Simulation summary

crystal  symmetry  system  functional  remark  result  measured
monoclinic Ag3CuNi2Sn2  Pm, #6  biaxially strained by +1% in the (001) plane  PBEsol  -  density of electronic states g(E) within roughly 0.4 eV on either side of the Fermi level 0.426 states/eV per atom; E_strained − E_unstrained 1.438 meV per atom; mean biaxial stress (tension positive) 1.365 GPa  -
orthorhombic LaGaSe3  Imma, #74  -  PBE  -  formation enthalpy -1.10 eV/atom  -
wurtzite GaAs  P63mc  at 2 GPa  GW (G0W0@PBEsol)  -  theoretical energy band gap 1.34 eV  GaAs (F-43m) at ambient pressure: band gap = 1.43 eV (bulk)
monoclinic Pd2Ni2GeSi3  Pm, #6  biaxially strained by +1% in the (001) plane  PBE  -  density of electronic states g(E) within roughly 0.2 eV on either side of the Fermi level 0.317 states/eV per atom  -
hexagonal Co2PI  P-6m2, #187  using the Mn2PI cell parameters  r2SCAN  -  net magnetization 1.00 μ_B/atom  -
orthorhombic tungsten(VI) oxide  Pbca, #61  -  LAK  -  theoretical direct gap Eg,dir 1.792 eV  WO3 (P21/c): smallest direct gap = 3.5 eV (direct optical gap, photoelectrochemical)
CdZnTe2  R3m  +2.25% shear strain between [1-100] and [11-20]  revPBE+D3(BJ)  -  reciprocal of the direction-averaged inverse hole effective mass 0.185 m_0; E_strained − E_unstrained 0.918 meV per atom; τ_shear 0.418 GPa  -
tantalum diselenide  -  2D slab  r2SCAN  -  workfunction 4.71 eV  -
trigonal B2NP  P-3m1, #164  -  LDA  doubtful: it includes the strain energy of another functional's geometry  formation enthalpy 0.97 eV/atom  -
monoclinic BaCaAl7Ga  P2, #3  biaxially strained by +1% in the (010) plane  PBE  -  cell volume per atom 22.8 Å3/atom  -
trigonal HfWVC3  P3m1, #156  -  RPBE  -  density of electronic states g(E) within roughly 0.4 eV on either side of the Fermi level 0.452 states/eV per atom  -
tetragonal HfTaC2  P4/mmm, #123  -  PBE  -  formation enthalpy -0.85 eV/atom  -
hexagonal boron arsenide  P63/mmc, #194  -  rev-vdW-DF2  -  cell volume per atom 18.2 Å3/atom  BAs (F-43m): volume = 13.63 Å³/atom (diffraction)
Mn6SnGe  P4/mmm  -  PBE  not the ground state  theoretical energy band gap 0.00 eV  -
germanium monotelluride  -  2D slab  PET-MAD-S 1.6 (machine-learned potential)  without LO-TO splitting  highest optical phonon frequency at Γ 196 cm⁻¹  -
rock-salt LaAs  Fm-3m  +3% biaxial strain in the (001) plane  PBE  doubtful  density of electronic states g(E) within roughly 0.2 eV on either side of the Fermi level 0.078 states/eV per atom  -